Formula & Space group & Case & lab value & Method & Result \\
\hline
KNaNb2O6 & Pm & - & - & LC-ωPBE & calculated maximum gap around the Fermi energy 8.670 eV; calculated highest occupied to lowest unoccupied eigenvalue gap 8.670 eV \\
NbRb$_3$Se$_3$Te & R3m & - & - & GW (G0W0@r²SCAN) & calculated maximum gap around the Fermi energy 3.377 eV; calculated highest occupied to lowest unoccupied eigenvalue gap 3.377 eV \\
ZrSe3 & P21/m & Cu substituting for Zr, 1 in 8 & undoped ZrSe3 (ZrSe3 type, P21/m): optical gap 1.25 eV & HSE06 hybrid DFT & calculated maximum gap around the Fermi energy 0.693 eV; calculated highest occupied to lowest unoccupied eigenvalue gap 0.000 eV \\
MgCu2SiSe4 & Pmn21 & B substituting for Si, 1 in 4 & - & HSE06 hybrid DFT & calculated maximum gap around the Fermi energy 2.151 eV; calculated highest occupied to lowest unoccupied eigenvalue gap 0.000 eV \\
LaBSiO$_5$ & P3$_1$ & neutral Si self-interstitial, 24-atom host supercell & - & HSE06 hybrid DFT & calculated maximum gap around the Fermi energy 3.541 eV; calculated highest occupied to lowest unoccupied eigenvalue gap 3.541 eV \\
MoWSe$_2$Te$_2$ & Pmm2 & Te-site Sb (next to 3 W), 1/8 substitution & - & HLE16 & calculated maximum gap around the Fermi energy 0.646 eV; calculated highest occupied to lowest unoccupied eigenvalue gap 0.000 eV \\
ordered Mg$_{0.75}$Hg$_{0.25}$S & Cmmm & neutral Hg antisite on the S site (next to 2 Hg and 4 Mg), 32-atom host supercell & - & SCAN0 & calculated maximum gap around the Fermi energy 1.266 eV; calculated highest occupied to lowest unoccupied eigenvalue gap 0.877 eV \\
VLiRb$_2$O$_4$ & Cmc2$_1$ & neutral Rb self-interstitial, 32-atom host supercell & undoped VLiRb2O4 (orthorhombic Cmc21): band gap 3.8 eV (powder, UV-vis-NIR diffuse reflectance) & HSE06 hybrid DFT & calculated maximum gap around the Fermi energy 2.940 eV; calculated highest occupied to lowest unoccupied eigenvalue gap 1.726 eV; total magnetization of the cell 1 μB; highest spin moment of any atom 0.757 μB \\